First-principles data

PET-OMat-S (machine-learned potential) predicts that GaNbO4 (space group C2/m) (-0.75% uniaxial strain along [100]) has an energy difference ΔE with respect to the unstrained lattice of 0.341 meV/atom and a longitudinal stress in uniaxial tension (+) or compression (−) of -1.100 GPa. DFT-PBEsol predicts that stannite Cu2CdGeSe4 (space group I-42m) (-1.5% biaxial strain in the (100) plane) has an atomic volume of 22.5 Å³/atom. PET-OMAD-S (machine-learned potential) gives PtNi3Si4 (space group Cmc21) an atomic volume of 12.7 Å³/atom. DFT-HSE06 predicts that monoclinic Ca$_4$CoNi$_3$Ga$_8$ (space group Cm, monoclinic) (keeping the Ba$_4$CoNi$_3$Ga$_8$ lattice) has a density of states N(E) averaged over approximately E$_F$ ± 0.4 eV of 0.465 states/eV per atom. PBEsol+SOC gives cubic MgYNi$_4$ (space group F-43m, cubic) a density of states N(E) averaged over approximately E$_F$ ± 0.2 eV of 0.866 states/eV per atom. DFT-r2SCAN predicts that LiTaO3 (space group R-3c) (remark: doubtful) has a m$_e$* of 0.65 m0. DFT-HSE06 gives chalcopyrite copper aluminum disulfide ((001) in-plane biaxial strain of -1%) a calculated lowest direct band-gap energy E$_{dir}$ of 3.257 eV, a hole effective mass (harmonic mean over directions) of 0.781 m0, an energy difference ΔE with respect to the unstrained lattice of 1.664 meV/atom and a mean biaxial stress (tension positive) of -1.482 GPa. When unstrained CuAlS2 (I-42d) is measured, the band gap is 3.45 eV and the hole mass is 1.1 m_e (single crystal, heavy holes, topmost valence band V1, from exciton translation mass 1.0-1.3, exciton reflectivity analysis). PET-OMAD-S (machine-learned potential) gives tetragonal Cs$_2$Cd$_2$PBi (space group P4mm, tetragonal) a ΔH$_f$ of -0.33 eV atom⁻¹. DFT-PBEsol predicts that tetragonal ErAgTe$_2$ (space group P-42$_1$m, tetragonal) (remark: doubtful: the run may have ended in a false, metastable or unconverged electronic or spin state) has a density of states N(E) averaged over approximately E$_F$ ± 0.2 eV of 1.559 states/eV per atom, a spin polarization near E$_F$ of -77.98 % and a maximum local spin moment of 2.561 μ_B. MACE-MPA-0 (machine-learned potential) predicts that tetragonal SrNi$_3$O$_4$ (space group P4/mmm, tetragonal) (remark: without LO-TO splitting) has a maximum zone-center phonon frequency (no LO-TO splitting) of 412 cm⁻¹. rev-vdW-DF2 gives CaPbCl4 (space group C2/m) a ΔH$_f$ of -1.92 eV atom⁻¹. PET-OMAD-S+D3(BJ) (machine-learned potential) gives rhombohedral HgCd$_2$S$_2$Se (space group R3m, rhombohedral) (remark: without LO-TO splitting) a maximum zone-center phonon frequency (no LO-TO splitting) of 289 cm⁻¹. HSE12s gives Y8C2BiPb3 (space group Amm2) (+1.6% biaxial strain in the (001) plane) a density of states N(E) averaged over approximately E$_F$ ± 0.4 eV of 0.392 states/eV per atom. PET-OMat-S (machine-learned potential) gives Si7Ge2Sn5 (space group R3m) (-0.8% biaxial strain in the (10-10) plane) an atomic volume of 25.9 Å³/atom. DFT-PBEsol predicts that Hf2Si3C2Ge3 (space group R3m) has a calculated band-gap energy of 0.00 eV. DFT-r2SCAN gives hexagonal TiNiGe (space group P-6m2, hexagonal) a density of states N(E) averaged over approximately E$_F$ ± 0.2 eV of 0.625 states/eV per atom, a ⟨v$_F$⟩ of 3.180 10⁵ m/s, a modulus of rigidity (Hill average) of 82.07 GPa, a Young's modulus (Voigt–Reuss–Hill average) of 211.6 GPa, an elastic tensor component C$_{11}$ of 317.5 GPa and an elastic tensor component C$_{12}$ of 141.3 GPa. DFT-r2SCAN gives tetragonal LuSbO$_4$ (space group I4$_1$/amd, tetragonal) a modulus of rigidity (Hill average) of 51.14 GPa, a Young's modulus (Voigt–Reuss–Hill average) of 137.1 GPa, an elastic tensor component C$_{11}$ of 240.3 GPa, an elastic tensor component C$_{12}$ of 63.02 GPa, an elastic tensor component C$_{13}$ of 98.98 GPa and an elastic tensor component C$_{33}$ of 310.0 GPa. DFT (LDA) predicts that tetragonal Hf$_5$Ru$_4$Co (space group P4/mmm, tetragonal) has a density of states N(E) averaged over approximately E$_F$ ± 0.2 eV of 0.422 states/eV per atom. DFT-r2SCAN predicts that tetragonal AgCa$_2$GaTe$_4$ (space group I-42m, tetragonal) has a calculated band-gap energy of 1.63 eV. DFT-PBEsol gives Fe2CoNi (space group P-6m2) a net spin moment of 1.69 μB per atom. SevenNet-l3i5 (machine-learned potential) predicts that trigonal Nb$_2$Ti$_3$Cu$_4$ (space group P-3m1, trigonal) has a lowest zone-centre optic mode frequency (negative when imaginary) of 58.83 cm⁻¹. DFT-HSE06 predicts that β1-trinickel silicide ((110) in-plane biaxial strain of -1%) has a calculated band-gap energy of 0.00 eV. In experiments on unstrained Ni3Si (Pm-3m), the band gap is 0 eV (metallic, no gap). DFT-PBEsol gives tetragonal Ca$_4$Fe$_4$P$_4$CN$_3$ (space group I4mm, tetragonal) a calculated band-gap energy of 0.00 eV. r2SCAN+D3(BJ) predicts that monoclinic C$_5$H$_{10}$N$_2$O$_6$ (space group P2$_1$, monoclinic) (at a pressure of 8 GPa) has an atomic volume of 6.9 Å³/atom. As measured, C5H10N2O6 (P21) at ambient pressure has a volume of 9.01 Å³/atom (80 K, diffraction).